When IrPt2Sb6 [P-31m] is calculated with r²SCAN, the V/N is 24 Å3/atom.

When MgRh4Zn2Si (magnesium rhodium zinc silicide) [P4/mmm, no. 123] is calculated with r²SCAN, the V/N is 13 Å3/atom.

We ran r²SCAN on Hf4AuPN2 [P-6m2, no. 187] and found that its V/N is 15 Å3/atom.

We ran r²SCAN on HfVRhAl [F-43m] and found that its V/N is 16 Å3/atom.

We ran r²SCAN on Y2Pd5Cu intermetallic [Pbam, no. 55] and found that its V/N is 17 Å3/atom.

We ran r²SCAN+U on Sr2CuRhO5 (strontium copper rhodium oxide) [Cmc2_1, no. 36] and found that its V/N is 13 Å3/atom.

We ran r²SCAN on MgTi5Rh6 [Immm] and found that its V/N is 15 Å3/atom.

When Cs2NpV3F12 (cesium neptunium vanadium fluoride) [R-3m, no. 166] is calculated with r²SCAN+U, the V/N is 17 Å3/atom.

When W2MoSi6 (tungsten molybdenum silicide) [C222, no. 21] is calculated with r²SCAN, the V/N is 13 Å3/atom.

When C4SBr4 (Pca21) is measured, the volume is 23.19 Å³/atom (200 K, diffraction). We ran r²SCAN+rVV10 on C4SBr4 [Pc, no. 7] and found that its V/N is 22 Å3/atom.

We ran r²SCAN+U on CsNpVI6 (cesium neptunium vanadium iodide) [P312, no. 149] and found that its V/N is 51 Å3/atom.

When SrMgAu11 intermetallic [C2/m, no. 12] is calculated with r²SCAN, the V/N is 19 Å3/atom.

When CeTe2 (cerium telluride) [P4/nmm, no. 129] is calculated with r²SCAN+rVV10, the V/N is 31 Å3/atom.

We ran r²SCAN on BaNi2As4 [Immm] and found that its V/N is 21 Å3/atom.

When Ta5Nb4Al intermetallic [C2/m, no. 12] is calculated with r²SCAN, the V/N is 18 Å3/atom.

When AcNpO4 (actinium neptunium oxide) [C2/c, no. 15] is calculated with r²SCAN+U, the V/N is 16 Å3/atom.